Compound  Symmetry  Case  experimental value  Functional  Volume [Å³ per atom]
HfSeTe  P3m1, trigonal  uniaxial strain ε = +1% along [11-20]  -  PBE+D3(BJ)  26.5
Ca2PbSnF8  P4mm, tetragonal  -  -  SevenNet-l3i5+D3(BJ) (machine-learned potential)  15.5
EuWC2  Pnma  -  -  PBE+U  14.7
CoNi3  Cmmm, orthorhombic  under biaxial strain of +2% in the (001) plane  -  MACE-MPA-0 (machine-learned potential)  11.3
AgSbTe2  R-3m  -  AgSbTe2 (P4/mmm): volume 27.91 Å³/atom (293 K, diffraction)  DFT-r2SCAN  28.3
Sn2WSiO8  R3m, rhombohedral  P = 1 GPa  -  WC  26.8
CrS2  P-3m1  +0.8% biaxial strain in the (0001) plane  -  rev-vdW-DF2  16.9
Al2O3 (aluminum(III) oxide)  R3m, rhombohedral  -  Al2O3 (R-3c): volume 8.50 Å³/atom (diffraction)  DFT-PBEsol  9.1
Sr2NbGaO6  Fm-3m, cubic  -  -  DFT-PBE  12.6
n = 3 Ruddlesden–Popper Sr4Ti3O10  -  uniaxial strain ε = +1.6% along [100]  -  rigid-ion Morse (force field)  12.9
Fe2Pt3  I4/mmm  -  -  DFT-PBE  14.3
wurtzite InP  P63mc  +1% uniaxial strain along [0001]  unstrained InP (F-43m): volume 25.27 Å³/atom (diffraction)  PET-MAD-S 1.6 (machine-learned potential)  25.9
AgAlPt3O8  R3m, rhombohedral  -  -  MACE-MPA-0+D3(BJ) (machine-learned potential)  11.8
Cu3Al5  Pmm2, orthorhombic  uniaxial strain ε = -1.5% along [001]  -  EAM (force field)  13.4
SnSb2Se2Te2  R-3m, rhombohedral  under biaxial strain of +0.8% in the (0001) plane  -  PET-OMat-S (machine-learned potential)  29.2
Nd2CoO4  I4/mmm, tetragonal  -  -  DFT-PBE  12.7